First-principles data

r2SCAN+rVV10 run on Tl2Cr2TeSe6 (C2/m) finished: volume = 26.1 Å³ per atom
DFT (r2SCAN) run on LuGe2 (Cmcm) finished: volume = 20.0 Å³ per atom
DFT (r2SCAN) run on orthorhombic IrNi3Y3 (Cmcm) finished: volume = 18.6 Å³ per atom
DFT (r2SCAN) run on monoclinic BiGa4Zn (C2/m) finished: volume = 21.6 Å³ per atom
DFT (r2SCAN) run on orthorhombic Ir2La7Sn2 (Imm2) finished: volume = 31.2 Å³ per atom
DFT (r2SCAN) run on cubic CoMnRuZn (F-43m) finished: volume = 12.6 Å³ per atom
r2SCAN+rVV10 run on tetragonal Ag3Br4Na (I-42m) finished: volume = 30.7 Å³ per atom
r2SCAN+rVV10 run on CH3CsN2O (P212121) finished: volume = 12.6 Å³ per atom
DFT (r2SCAN) run on MgZr2Ir5B2 (P4/mbm) finished: volume = 13.9 Å³ per atom
DFT (r2SCAN) run on K4TcO4 (C2/m) finished: volume = 19.2 Å³ per atom
r2SCAN+rVV10 run on tetragonal Cl7Fr3Ge2 (I4/mmm) finished: volume = 32.1 Å³ per atom
DFT (r2SCAN) run on tetragonal BaF4Zn (I4/mcm) finished: volume = 16.5 Å³ per atom; vs experiment: BaF4Zn (Cmc21): volume = 14.79 Å³/atom (10 K, diffraction)